Simulation summary

DFT-LDA gives Hg₂STe (R-3m) a density of electronic states g(E) within roughly 0.2 eV on either side of the Fermi level of 0.506 states/eV per atom and a Fermi-surface average of vF of 6.353 10⁵ m/s. PET-MAD-S 1.6 (machine-learned potential) predicts that HfZr₂TiN₄ (Pmm2) has a GH of 170.4 GPa, a Hill-averaged Young's modulus of 412.7 GPa, a Hill-averaged Poisson ratio of 0.211, a longitudinal wave velocity of the polycrystalline aggregate of 7.381 km s⁻¹, an isotropic aggregate VS of 4.469 km s⁻¹ and a Debye temperature from elastic constants of 655.2 K. HSE06@PBE gives KMgYN2 (P-4m2) (at 3 GPa) a calculated direct gap Eg,dir of 2.840 eV. r²SCAN+D3(BJ)-ATM gives TiSnTe₄ (P2/m) a ΔHf of -0.5 eV/atom. DFT (PBEsol) predicts that ZrWMo₄N₆ (P3m1) (ε_[1-100] = +2.4%, uniaxial) has an atomic volume of 10 Å^3/atom. r2SCAN meta-GGA predicts that W₃MoSe₁₂ (P4) has a ΔHf of -0.2 eV/atom. DFT (PBE) predicts that KAlHf₂S₅O (Amm2) has an atomic volume of 23 Å^3/atom. DFT (PBEsol) gives HfZr₃Ti₂N₆ (P-3m1) (ε_[11-20] = +2%, uniaxial) an atomic volume of 11 Å^3/atom. rVV10 gives 2H-WTe2 (P63/mmc) (+1.5% uniaxial strain along [1-100], other dimensions held) an E_strain of 2.200 meV atom⁻¹ and a uniaxial stress σ (positive in tension) of 1.743 GPa. DFT (PBEsol) predicts that wurtzite MgTe ((0001) in-plane biaxial strain of +2.4%) has an atomic volume of 34 Å^3/atom. Experimentally, unstrained MgTe (P63mc) has a volume of 32.42 Å³/atom (diffraction). DFT-LDA predicts that ScVBr₆ (P-31m) (ε_[1-100] = +2%, uniaxial) has a density of electronic states g(E) within roughly 0.2 eV on either side of the Fermi level of 0.779 states/eV per atom, an electron spin polarization in an energy window around EF of 100 % and a maximum site-projected spin moment of 1.757 μB. DFT (PBE) gives HgZnSe2 (P3m1) (+2% biaxial strain in the (0001) plane) an E_strain of 4.926 meV atom⁻¹ and a direction-averaged in-plane stress σip (positive for tension) of 1.595 GPa. DFT (PBE) gives RuNiSi₄ (R-3m) a ΔHf of -0.3 eV/atom. DFT-LDA predicts that Ta2SSe3 (Cm) (remark: doubtful: it includes the strain energy of another functional's geometry) has an E − E(Pm ordering) of -0.622 meV atom⁻¹. PBE+D3(BJ) gives Ba8As4OH2 (I4/mmm) an atomic volume of 31 Å^3/atom. DFT (PBE) predicts that inverse perovskite Ba₃PbO (remark: doubtful) has a longitudinal wave velocity of the polycrystalline aggregate of 3.364 km s⁻¹, an isotropic aggregate VS of 2.059 km s⁻¹ and a Debye temperature from elastic constants of 206.9 K. DFT (PBE) gives Zr₃VC₄ (Pm-3m) a calculated band gap of 0.0 eV. r2SCAN meta-GGA gives In (Im-3m) an atomic volume of 26 Å^3/atom. Experimentally, In (I4/mmm) has a volume of 26.14 Å³/atom (diffraction). DFT (PBE) predicts that orthorhombic tridymite (SiO2) (C2221) (-3% uniaxial strain along [010]) has a longest Si bond length in the first coordination shell of 1.626 Å and an average strain perpendicular to the loading direction of 1.288 %. HSE06 hybrid DFT gives AuInCr₄S₈ (F-43m) (ferromagnetic (001) planes stacked antiferromagnetically) a calculated direct gap Eg,dir of 1.508 eV and a maximum site-projected spin moment of 2.716 μB. MACE-MPA-0+D3(BJ) (machine-learned potential) predicts that Sn₂GeSiO₈ (C2) ((001) in-plane biaxial strain of -0.5%) has an E_strain of 0.051 meV atom⁻¹ and a direction-averaged in-plane stress σip (positive for tension) of -0.104 GPa. LAK predicts that Pb₃HfZr₂O₉ (P3m1) (+3% (0001) biaxial strain, out-of-plane dimension fixed) has a harmonic average of the effective mass of holes over crystal directions of 1.852 m₀, an E_strain of 25.64 meV atom⁻¹ and a direction-averaged in-plane stress σip (positive for tension) of 8.952 GPa. DFT (PBE) predicts that CdHgTe2 (P3m1) (+0.5% uniaxial strain along [11-20]) has a lowest Γ-point phonon frequency excluding acoustic modes (imaginary reported as negative) of 20.50 1/cm. DFT (PBE) predicts that BiCu₃S₃ (R-3) ((0001) in-plane biaxial strain of -0.8%) has an E_strain of 0.887 meV atom⁻¹ and a direction-averaged in-plane stress σip (positive for tension) of -0.955 GPa.